Simulation summary

1. ordered Mg$_{0.75}$Zn$_{0.25}$O (C2/m): DFT (PBEsol) calculated band gap 3.18 eV
2. cesium sodium cadmium sulfide (CsNaCdS$_{2}$) (I$\bar{4}$m2): PET-OMat-S (machine-learned potential) energy of formation -0.97 eV per atom
3. chalcopyrite silver aluminum sulfide: DD-PBE0 calculated smallest direct gap 3.391 eV [observed: band gap = 3.13 eV (chalcopyrite)]
4. Li$_{2}$H$_{4}$O$_{2}$BrI (Pmm2), [001] axis strained uniaxially by -1%: DFT-LDA static permittivity 11.8
5. LaIr$_{2}$GeSi (I4mm): DFT (PBEsol) bulk modulus 156 GPa
6. Zn$_{2}$AlGaP$_{2}$O$_{2}$ (Pc): r2SCAN meta-GGA mean electron mass 0.22 electron masses
7. Sn2HfGeP4 (Cm): PET-MAD-S 1.6 (machine-learned potential) energy of formation -0.07 eV per atom
8. barium hafnium oxide (Ba$_{2}$HfO$_{4}$) (Pbam): DFT-LDA calculated smallest direct gap 2.885 eV
9. YZr2Au (P4mm): MACE-MPA-0 (machine-learned potential) shear modulus (Hill average) 34.26 GPa, Young's modulus (Hill average) 89.55 GPa, elastic constant C11 128.4 GPa, elastic constant C12 36.84 GPa, elastic constant C13 64.47 GPa, elastic constant C33 108.1 GPa
10. intermetallic TiVMoCu (F$\bar{4}$3m): SG4 elastic Debye temperature 379.6 K
11. gadolinium zirconium oxide (Gd$_{3}$ZrO) (P$\bar{4}$m2), [001] axis strained uniaxially by -1.5%: HSE06 hybrid DFT net moment 0.00 μB per atom
12. strontium zinc aluminum germanide (SrZn$_{2}$AlGe) (Fmm2): HSEsol calculated band gap 0.00 eV
13. lanthanum platinum copper germanide (La$_{2}$PtCuGe$_{2}$) (P$\bar{6}$m2): HISS+SOC density of states within about 0.2 eV of the Fermi level 0.446 states/eV per atom
14. strontium hafnium nitride (SrHfN$_{2}$) (P4/nmm): HSE06 hybrid DFT calculated smallest direct gap 2.228 eV
15. Zr$_{5}$MoC$_{2}$N$_{4}$ (P$\bar{6}$m2): DFT (PBEsol) resistivity at 300 K 44.9 μΩ cm
16. CdIn$_{2}$GeN$_{4}$ (I$\bar{4}$2m): vdW-DF2 energy of formation 0.13 eV per atom
17. magnesium boron nitride (P4/mmm), (001) biaxial strain, ε$_{∥}$ = -3%, ε$_{⊥}$ = 0: DFT (PBEsol) energy relative to the unstrained cell 19.96 meV/atom, mean in-plane stress, positive in tension -10.66 GPa
18. La3O4Br (P4/mmm): r2SCAN meta-GGA density 5.795 g/cm³, mean distance to the nearest neighbour 2.498 Å, lattice constant a 4.106 Å, lattice constant c 9.526 Å, mean distance from the Br site to its 20 nearest neighbours 3.838 Å
19. intermetallic SrCoAl$_{6}$ (P4/mmm): HSE06 hybrid DFT energy of formation -0.21 eV per atom
20. intermetallic Fe$_{7}$Pd (Im$\bar{3}$m): r2SCAN meta-GGA density of states within about 0.2 eV of the Fermi level 0.469 states/eV per atom, spin polarisation near the Fermi level -43.79 %, largest spin moment on one atom 2.960 μB
21. zinc cadmium tin oxide (ZnCdSn$_{3}$O$_{8}$) (Cm): MACE-MPA-0 (machine-learned potential) volume 13.6 Å³ per atom
22. rubidium potassium calcium hydride (RbKCaH$_{4}$) (I4mm), [001], [100] shear strain component = +1.8%: PBEsol+D3(BJ) energy relative to the unstrained cell 0.212 meV/atom, shear stress 0.201 GPa
23. fergusonite lanthanum niobate (C2/c), under biaxial strain of -1.2% in the (001) plane: DFT-LDA calculated smallest direct gap 3.817 eV [observed: unstrained LaNbO4 (monoclinic fergusonite, C2/c): band gap = 4.35 eV (powder, UV-vis diffuse reflectance)]
24. intermetallic VCu (Cmmm), using the VIr cell parameters: HSE06 hybrid DFT calculated band gap 0.00 eV
25. BaPbBiTaO$_{6}$ (Cm): HSE06 hybrid DFT energy of formation -2.15 eV per atom
26. intermetallic NbPdGa (P$\bar{6}$m2): DFT (PBEsol) (remark: without LO-TO splitting) top optical phonon 244 cm⁻¹
27. Be2Cd4SeTe5 (P3m1): DFT-LDA mean electron mass 0.08 electron masses
28. strontium gallate (Fd$\bar{3}$m), using the SrSc$_{2}$O$_{4}$ cell parameters: r2SCAN meta-GGA static permittivity 34.9 [observed: unstrained SrGa2O4 (phase not stated): static permittivity = 9.2 (ceramic, at microwave frequency, sintered at 1275 C)]
29. 2H-SiC (P63mc), +3% shear strain between [1-100] and [0001]: r2SCAN meta-GGA (remark: without LO-TO splitting) top optical phonon 848 cm⁻¹ [observed: unstrained SiC (3-layer polytype, F-43m): highest zone-centre phonon = 795 cm⁻¹ (Raman)]
30. indium gallium nitride (InGa$_{2}$N$_{3}$) (P3m1): ωB97X calculated band gap 6.27 eV
31. In2S (Cmcm), -3% biaxial strain in the (001) plane: DFT (PBEsol) (remark: without LO-TO splitting) top optical phonon 201 cm⁻¹
32. intermetallic MoPt$_{2}$ (Immm), [010] axis strained uniaxially by -2%: DFT (PBEsol) density of states within about 0.2 eV of the Fermi level 0.604 states/eV per atom, mean Fermi velocity 5.279 10⁵ m/s, energy relative to the unstrained cell 5.266 meV/atom, uniaxial stress, positive in tension -5.630 GPa